Simulation summary

wurtzite GaN (P6$_{3}$mc), temperature: 500 by Boltzmann equation in r2SCAN -> average lattice thermal conductivity at 500 K from the Boltzmann transport equation with r2SCAN 125.62 W m-1 K-1, smallest principal value of the lattice thermal conductivity tensor at 500 K from the Boltzmann transport equation with r²SCAN 125.42 W m-1 K-1, ratio of maximum to minimum directional lattice thermal conductivity at 500 K from the Boltzmann transport equation with the r2SCAN functional 1.00, average phonon linewidth-to-frequency ratio at 500 K from the Boltzmann transport equation with r2SCAN 0.35 %, coherence fraction κ$_{C}$/(κ$_{P}$ + κ$_{C}$) at 500 K from r2SCAN BTE calculations 0.06 %
orthorhombic ordered Mg$_{1.5}$Cd$_{0.5}$Zn$_{2}$Si$_{3}$As$_{6}$S (Pmm2) by r2SCANh -> mean atomic volume 22.2 Å3/atom
Ag2ZnSiO4 (P21/c) by r²SCAN -> density 6.01 g/cc, energy above the convex hull of competing phases 10 meV atom⁻¹, cohesive energy of the solid 4.51 eV atom⁻¹
orthorhombic Cs$_{2}$AgSbSe$_{4}$ (Fddd) by r2SCAN+rVV10 -> magnetization M 0.00 μB per atom
AlB2-type TaB$_{2}$ by GGA-PBEsol -> magnetization M 0.00 μB per atom
AuInSnTe4 (I-4), temperature: 300 by r²SCAN -> r2SCAN BTE lattice thermal conductivity along c at room temperature 0.70 W m-1 K-1
trigonal CuInP$_{2}$Se$_{6}$ (P$\bar{3}$1c) by HSE06+D3 -> computed minimum vertical gap between the valence and conduction bands 1.39 eV, density 5.36 g/cc, energy above the convex hull of competing phases -5 meV atom⁻¹
rhombohedral Zn$_{3}$Ge$_{2}$ (R$\bar{3}$c) by r²SCAN -> heat of formation 0.20 eV atom⁻¹
monoclinic CsTaO$_{3}$ (P2$_{1}$/c) by HSE06 -> aa component of the lattice thermal conductivity tensor at room temperature (phonon Boltzmann equation, DFT-HSE06) 1.35 W m-1 K-1, κ$_{L}$ along b at room temperature (BTE, HSE06) 0.52 W m-1 K-1, c-axis lattice thermal conductivity at room temperature from the Boltzmann transport equation with HSE06 0.44 W m-1 K-1, cutoff MFP giving half of the total lattice thermal conductivity at room temperature by the BTE with the HSE06 hybrid functional 3.1 nm, mean phonon thermal conductivity κ$_{ph}$ at room temperature for isotopically pure material (Boltzmann transport, HSE06) 0.77 W m-1 K-1, fraction of the scattering of heat-carrying phonons arising from four-phonon (4ph) processes in an HSE06 Boltzmann transport calculation at room temperature 11.3 %
orthorhombic WReIrB$_{6}$ (Ama2) by r²SCAN -> bulk modulus K 332 GPa
trigonal Al$_{7}$BN$_{8}$ (P3m1) by r²SCAN -> electronic contribution to the dielectric constant from r2SCAN 4.33
monoclinic ordered Mg$_{0.25}$Zn$_{0.75}$Sb (P2$_{1}$), temperature: 900, bands: hse06, carriers: holes, doping: 19 by perturbation theory (r2SCAN) -> ε$_{∞}$ (AMSET input) 19.1
rhombohedral TiSnO$_{3}$ (R3m) by r2SCANh -> computed minimum vertical gap between the valence and conduction bands 2.70 eV, density 5.69 g/cc, energy above the convex hull of competing phases 133 meV atom⁻¹
tetragonal Fe$_{8}$CO$_{10}$F$_{8}$ (P4/m) by a learned potential, on a structure that the potential relaxed and DFT didn't -> volume of the MLFF-optimized structure without DFT optimization 11.76 Å3/atom, E$_{f}$ (MLIP energy and geometry, not DFT-relaxed) -2.025 eV atom⁻¹, MLP-predicted formation energy with respect to competing phases for a structure relaxed by the MLP only, without DFT 38 meV atom⁻¹
hexagonal NdOF (P$\bar{6}$2m) by r2SCAN+rVV10 -> mean atomic volume 13.5 Å3/atom; vs expt.: NdOF (R-3m): volume 14.74 Å³/atom (diffraction)
La2Pd3Si5 (Ibam), (011) surface by r²SCAN -> work function φ 3.95 eV
orthorhombic GaHfNI (Cmcm) by r2SCAN+rVV10, from the optical spectrum -> ħω_p (Drude) 4.78 eV
tetragonal LiAlSi$_{2}$As$_{4}$ (I$\bar{4}$) by DD-RSH-CAM with spin-orbit coupling -> computed band gap 1.75 eV
tetragonal Ru$_{4}$AlGe$_{3}$ (P4/mmm), (104)-oriented surface by r²SCAN -> work function φ 4.78 eV
half-Heusler HfCoSb (F$\bar{4}$3m), gap: HSE06, wavelength: 365, period: 100, width: 30, height: 150 by an index that was given by hand (remark: a lower bound, with an index that was given by hand) -> ER of the wire-grid polarizer (WGP) at 365 nm 67.6 dB
tetragonal Ni$_{4}$O$_{5}$ (I4/m) by r²SCAN -> density 6.11 g/cc, energy above the convex hull of competing phases 104 meV atom⁻¹, cohesive energy of the solid 4.68 eV atom⁻¹, electronic DOS g(E$_{F}$) 0.43 per eV per atom
rhombohedral Cu$_{3}$H$_{2}$ (R$\bar{3}$c) by r²SCAN -> density 8.05 g/cc, energy above the convex hull of competing phases 184 meV atom⁻¹, cohesive energy of the solid 3.09 eV atom⁻¹, electronic DOS g(E$_{F}$) 0.15 per eV per atom
rhombohedral Er$_{7}$In$_{9}$O$_{24}$ (R$\bar{3}$) by LDA -> Fröhlich polaron coupling constant α$_{e}$ of conduction-band electrons 1.10, large electron polaron binding energy 76.6 meV, phonon-renormalised electron mass (Fröhlich polaron) 0.367 mₑ, high-frequency dielectric constant ε$_{∞}$ used in the polaron model 4.42, static dielectric constant used in the polaron calculation 11.8, mean longitudinal optical phonon energy ħω_LO 69 meV
Ti4VC5 (I4/m) by r²SCAN -> heat of formation -0.89 eV atom⁻¹